We ran HSE12 on Mo3Ir (space group Pm-3n) (+1% uniaxial strain along [111]) and found that its calculated E_gap is 0.00 eV. As measured, unstrained Mo3Ir (Pm-3n) has a band gap of 0 eV (a metal, no gap).

When TiTaWAg (space group P4mm, No. 99) (at the lattice parameters of TiTaWRu) is calculated with N12-SX, the calculated E_gap is 0.00 eV.

We ran AM05 on BaSi6N8O (space group Imm2, No. 44) (-2.4% (001) biaxial strain) and found that its calculated E_gap is 4.26 eV.

When Al5P3As2 (space group Imm2, No. 44) is calculated with HSE06, the calculated E_gap is 2.03 eV.

We ran LDA on CaCu2S2 (space group P-3m1, No. 164) and found that its calculated E_gap is 0.95 eV.

We ran BEEF-vdW on HfNbMoN3 (space group P312) and found that its calculated E_gap is 0.00 eV.

When CuIn2BiSe2 (space group I-4m2, No. 119) is calculated with PBEsol+SOC, the calculated E_gap is 0.00 eV.

When TiSnPtS6 (space group R3, No. 146) is calculated with vdW-DF-C09, the calculated E_gap is 0.32 eV.

We ran HISS on Ca4S3Se (space group P4/mmm, No. 123) (at 1 GPa) and found that its calculated E_gap is 3.67 eV.

We ran SOGGA on Hg2OTe (space group Cm) and found that its calculated E_gap is 0.00 eV.

We ran HSE12+SOC on Li2YO6I (space group R-3, No. 148) (at 16 GPa) and found that its calculated E_gap is 6.08 eV.

We ran WC on TaWIr6 (space group P4/mmm, No. 123) and found that its calculated E_gap is 0.00 eV.

When Rb3AsSe4 (space group I-43m) is calculated with HSE06, the calculated E_gap is 2.51 eV.

We ran HSE06 on AuCu3Hg4 (space group P4/mmm, No. 123) and found that its calculated E_gap is 0.00 eV.

We ran mTASK on NaKTe (space group F-43m) and found that its calculated E_gap is 5.66 eV.

We ran HISS on Ca5MgLa4 (space group P2/m, No. 10) and found that its calculated E_gap is 0.00 eV.

When antiperovskite Co4N (+1.5% (111) biaxial strain) is calculated with r2SCAN, the calculated E_gap is 0.00 eV.

We ran HSE06 on KAsF4 (space group C2, No. 5) (+0.75% (001) biaxial strain) and found that its calculated E_gap is 6.29 eV.

We ran HSE06 on MgCd4Se5 (space group I-4) and found that its calculated E_gap is 1.92 eV.

When AgZn2GaO4 (space group I-42m, No. 121) is calculated with PBEsol+U (remark: doubtful: the gap is so narrow that the bands may be crossed or inverted), the calculated E_gap is 0.09 eV.

We ran r2SCAN on V7Ge (space group Pm-3, No. 200) and found that its calculated E_gap is 0.00 eV.

We ran r2SCAN on ZrCuZn2 (space group F-43m, No. 216) (at the lattice parameters of ZrAuZn2) and found that its calculated E_gap is 0.00 eV.

We ran BEEF-vdW on LaZrCu2Sb2 (space group P-3m1, No. 164) and found that its calculated E_gap is 0.00 eV.

When CsMgAgS2 (space group Cmme, No. 67) (-3% (010) biaxial strain) is calculated with TASK, the calculated E_gap is 3.67 eV.

We ran HLE17 on Mg2ZnO3 (space group Cc) (+2.4% biaxial strain in the (001) plane, other dimensions held) and found that its calculated E_gap is 3.59 eV.

We ran r2SCAN0 on Ag2B2SeTe3 (space group C2, No. 5) ((001) in-plane biaxial strain of +3%, no out-of-plane cell relaxation) and found that its calculated E_gap is 2.67 eV.

When Hf2GaB6 (space group P6/mmm, No. 191) is calculated with PBEsol, the calculated E_gap is 0.00 eV.

We ran HSE06 on Cd2BeSSe2 (space group P3m1, No. 156) and found that its calculated E_gap is 2.01 eV.

When MgZn2O3 (space group P-4m2) is calculated with HSE06, the calculated E_gap is 2.96 eV. In the lab, MgZn2O3 (alloy, P63mc) shows a band gap of 3.99 eV (film, optical transmission).

We ran r2SCANh+SOC on InSbO4 (space group C2/m, No. 12) and found that its calculated E_gap is 2.49 eV.

When Bi4P2Se3S (space group Cm, No. 8) is calculated with GW (G₀W₀@HSE06) (remark: doubtful: the step to a band edge, which was taken from another method's bands, may not hold here), the calculated E_gap is 0.68 eV.

When BaWSe4 (space group I4_1/amd, No. 141) is calculated with HSE06, the calculated E_gap is 1.73 eV.